Formula  Symmetry  measured  Theory  Result
orthorhombic Sr2TbCu2GaO7  #46  -  r2SCAN+U  avg. Bader vol. (Sr) 16.4 Å3; avg. Bader vol. (Tb) 13.1 Å3; avg. Bader vol. (Cu) 9.7 Å3; avg. Bader vol. (Ga) 9.6 Å3; avg. Bader vol. (O) 13.4 Å3
Au$_4$InP$_{10}$  R3m, #160  -  r²SCAN  volume 19.4 Å3/atom
K$_8$NbPbAs$_5$  C2/c, #15  volume 32.93 Å³/atom (293 K, diffraction)  r2SCAN+rVV10  volume 32.5 Å3/atom
LaScAu4  P4/mmm  -  r²SCAN  avg. Im ε$_{inter}$ for λ from 800 to 2500 nm 28
Pd$_2$PtGe  P4/mmm, #123  -  HSE06  calculated band gap in the presence of spin-orbit coupling 0.00 eV
GeTeSe  P21/m  -  r2SCAN+rVV10  wavelength of the reflectance dip 460 nm; reflectivity at the dip 43 %
Mn$_4$Pt$_{15}$Al  P4/mmm, #123  -  r²SCAN  density of states at the Fermi energy including spin-orbit interaction 0.73 per eV per atom; cohesion energy calculated with SO coupling 5.22 eV atom⁻¹
PbMgO$_3$  R3c, #161  -  r²SCAN  avg. Bader vol. (Pb) 14.3 Å3; avg. Bader vol. (Mg) 4.7 Å3; avg. Bader vol. (O) 13.8 Å3
Mn$_3$OF$_5$  C2/m, #12  -  r2SCAN+U shifted to the HSE06 gap  n(0) 1.97; electronic part of the relative permittivity (ε$_{el}$) 3.87; n at 589 nm 1.87; optical birefringence (λ → ∞) 0.619; birefringence Δn at 589 nm 1.128; direct absorption edge (α = 1 μm⁻¹) 1.80 eV
Rb$_3$Ag$_2$CdCl$_9$  P$\bar{3}$m1, #164  -  r2SCAN+rVV10  number of electrons in occupied 3p states per Cl atom 5.6; occupied Cl 3p band center relative to the Fermi level -2.34 eV
Li$_5$YS$_4$  Immm, #71  -  r²SCAN  number of electrons in occupied 4d states per Y atom 1.9; number of electrons in occupied 3p states per S atom 5.2; band center ε_3p − E$_{VBM}$ of occupied S states -1.82 eV
RbCu2H3Se2O10  C2/m  -  r²SCAN  magnetic moment per atom 0.00 μB/atom
Bi3Cu2Sb3O14  R-3m  -  r²SCAN  heat of formation -1.32 eV atom⁻¹
BaGaSn  P3m1, #156  -  r²SCAN  bare conduction-electron plasma energy E$_p$ 3.27 eV; lowest principal unscreened plasma frequency 3.01 eV; lowest plasmon frequency 10.69 eV; onset of interband transitions 0.38 eV; α$_s$ (opaque sample) 57 %; visible light transmittance of a 10 nm film 35 %
Ti$_2$Ir$_3$Zn$_2$  C2/m, #12  -  r²SCAN  g(E$_F$) 0.45 per eV per atom
Ba$_4$SeCl$_6$  Imm2, #44  -  r2SCAN+rVV10  hole eff. mass (a direction) 1.8 m_0